DFT results

* zirconium iron germanide (Zr2Fe3Ge) (P6_3/mmc), ε_biax = -1.2% in the (0001) plane: LDA lattice constant a 4.854 Å, lattice constant c 7.987 Å, density 8.612 g/cm³, mean distance to the nearest neighbour 2.524 Å, shortest distance from Ge to its first shell of neighbours 2.470 Å, longest distance from Ge to its first shell of neighbours 2.470 Å; vs experiment: unstrained Zr2Fe3Ge (MgZn2 type, P63/mmc): a = 5.02, c = 8.169 Å
* Zr4CAs4 (I4/mmm), at a pressure of 3 GPa: PBEsol lattice constant a 4.602 Å, lattice constant c 21.09 Å, density 5.032 g/cm³, mean distance to the nearest neighbour 2.473 Å, shortest distance from As to its first shell of neighbours 2.556 Å, longest distance from As to its first shell of neighbours 2.799 Å
* zirconium chloride (ZrCl) (R-3m): PBE+D3(BJ) lattice constant a 3.403 Å, lattice constant c 26.54 Å, density 4.743 g/cm³, mean distance to the nearest neighbour 2.624 Å, shortest distance from Zr to another atom 2.624 Å; vs experiment: a = 3.41, c = 26.66 Å (diffraction)
* Pb3HfZrTiO9 (P3m1): r2SCAN lattice constant a 5.767 Å, lattice constant c 7.162 Å, density 8.719 g/cm³, mean distance to the nearest neighbour 2.080 Å, shortest distance from Ti to its first shell of neighbours 1.909 Å
* hafnium titanium copper germanide (HfTiCu2Ge2) (I4mm): PBEsol lattice constant a 3.684 Å, lattice constant c 13.22 Å, density 9.231 g/cm³, mean distance to the nearest neighbour 2.554 Å, shortest distance from Cu to its first shell of neighbours 2.496 Å, longest distance from Cu to its first shell of neighbours 2.928 Å
* MgHg3Zn2S6 (P3m1), -1.5% uniaxial strain along [0001]: PBE lattice constant a 4.081 Å, lattice constant c 19.78 Å, density 5.524 g/cm³, mean distance to the nearest neighbour 2.444 Å, shortest distance from Zn to its first shell of neighbours 2.336 Å, longest distance from Zn to its first shell of neighbours 2.448 Å
* ordered Cd0.5Zn0.5O (Cm): PBEsol lattice constant a 5.854 Å, lattice constant b 3.379 Å, lattice constant c 5.637 Å, density 6.249 g/cm³, mean distance to the nearest neighbour 2.018 Å
* WMo3S2Se6 (Cm), -3% biaxial strain in the (100) plane: r²SCAN+D3(BJ) lattice constant a 26.71 Å, lattice constant b 3.168 Å, lattice constant c 5.485 Å, density 7.370 g/cm³, mean distance to the nearest neighbour 2.445 Å, shortest distance from S to its first shell of neighbours 2.381 Å
* titanium vanadium tungsten nitride (TiV2W3N6) (Imm2), uniaxial strain ε = -3% along [001]: r2SCAN lattice constant a 5.543 Å, lattice constant b 8.560 Å, lattice constant c 4.749 Å, density 11.57 g/cm³, mean distance to the nearest neighbour 2.102 Å, shortest distance from W to its first shell of neighbours 2.117 Å
* InGaAl2N4 (P-6m2), at 4 GPa: r2SCAN lattice constant a 3.437 Å, lattice constant c 8.854 Å, density 5.399 g/cm³, mean distance to the nearest neighbour 1.985 Å, shortest distance from In to its first shell of neighbours 1.984 Å, longest distance from In to its first shell of neighbours 1.984 Å
* Cd2Sn2Se3S (I4/mmm), at a pressure of 1 GPa: r2SCAN lattice constant a 5.791 Å, lattice constant c 11.43 Å, density 6.337 g/cm³, mean distance to the nearest neighbour 2.832 Å
* ordered W0.5Mo0.5S2 (P-6m2), at a pressure of 2 GPa: PBE+D3(BJ) lattice constant a 3.134 Å, lattice constant c 11.83 Å, density 6.732 g/cm³, mean distance to the nearest neighbour 2.397 Å, shortest distance from W to its first shell of neighbours 2.401 Å, longest distance from W to its first shell of neighbours 2.401 Å
* calcium cadmium iodide (CaCdI4) (P2/m): PBE+D3(BJ) lattice constant a 6.901 Å, lattice constant b 4.324 Å, lattice constant c 7.509 Å, density 4.892 g/cm³, mean distance to the nearest neighbour 3.037 Å, β of the conventional cell 90.32 °
* ordered Ta0.25Nb0.75Co3 (Pmm2), uniaxial strain ε = -1.2% along [010]: PBEsol lattice constant a 4.113 Å, lattice constant b 5.046 Å, lattice constant c 8.883 Å, density 10.51 g/cm³, mean distance to the nearest neighbour 2.440 Å, shortest distance from Ta to its first shell of neighbours 2.524 Å
* calcium tin antimonide (Ca2SnSb) (Amm2), ε_biax = +1.6% in the (010) plane: PBEsol lattice constant a 4.290 Å, lattice constant b 4.655 Å, lattice constant c 11.83 Å, density 4.506 g/cm³, mean distance to the nearest neighbour 3.124 Å, shortest distance from Ca to its first shell of neighbours 3.205 Å
* ordered Sn0.3125Ge0.6875 (Pm), ε_biax = +1.6% in the (001) plane: r2SCAN lattice constant a 7.416 Å, lattice constant b 4.281 Å, lattice constant c 13.75 Å, density 5.295 g/cm³, mean distance to the nearest neighbour 2.535 Å, shortest distance from Ge to its first shell of neighbours 2.457 Å
* yttrium indium aluminum nitride (Y3In4AlN8) (C222), uniaxial strain ε = +3% along [100]: PBEsol lattice constant a 6.838 Å, lattice constant b 9.107 Å, lattice constant c 6.659 Å, density 6.927 g/cm³, mean distance to the nearest neighbour 2.227 Å, shortest distance from Al to its first shell of neighbours 2.066 Å
* ordered TiS1.5Te0.5 (P3m1): PBE+D3(BJ) lattice constant a 3.364 Å, lattice constant c 12.23 Å, density 4.427 g/cm³, mean distance to the nearest neighbour 2.481 Å, shortest distance from S to its first shell of neighbours 2.370 Å, longest distance from S to its first shell of neighbours 2.454 Å
* MgHgZn2Te4 (P-4m2): PBE lattice constant a 4.500 Å, lattice constant c 12.82 Å, density 5.538 g/cm³, mean distance to the nearest neighbour 2.730 Å, shortest distance from Zn to its first shell of neighbours 2.693 Å, longest distance from Zn to its first shell of neighbours 2.703 Å
* Ti6AlSiC4 (P-6m2), ε_biax = +2% in the (0001) plane: PBEsol lattice constant a 3.108 Å, lattice constant c 17.83 Å, density 4.345 g/cm³, mean distance to the nearest neighbour 2.219 Å, shortest distance from Si to its first shell of neighbours 2.692 Å, longest distance from Si to its first shell of neighbours 2.692 Å; vs experiment: unstrained Ti3Si0.5Al0.5C2 (alloy, P63/mmc): density = 4.35 g/cm³ (polycrystal, 298 K)
* ruthenium cobalt silicide (RuCoSi4) (R-3m), at a pressure of 2.5 GPa: PBEsol lattice constant a 3.723 Å, lattice constant c 20.15 Å, density 5.610 g/cm³, mean distance to the nearest neighbour 2.293 Å
* Ga4Te2SeS (P3m1), ε_biax = -2.4% in the (0001) plane: PBE+D3(BJ) lattice constant a 3.808 Å, lattice constant c 16.33 Å, density 5.223 g/cm³, mean distance to the nearest neighbour 2.476 Å, shortest distance from S to its first shell of neighbours 2.409 Å, longest distance from S to its first shell of neighbours 2.409 Å
* hafnium tin selenide (HfSnSe4) (R-3m): PBEsol lattice constant a 4.550 Å, lattice constant c 24.01 Å, density 7.095 g/cm³, mean distance to the nearest neighbour 2.760 Å, shortest distance from Sn to another atom 2.924 Å
* rubidium indium chromium fluoride (Rb2InCrF6) (Fm-3m): PBE+U lattice constant a 9.117 Å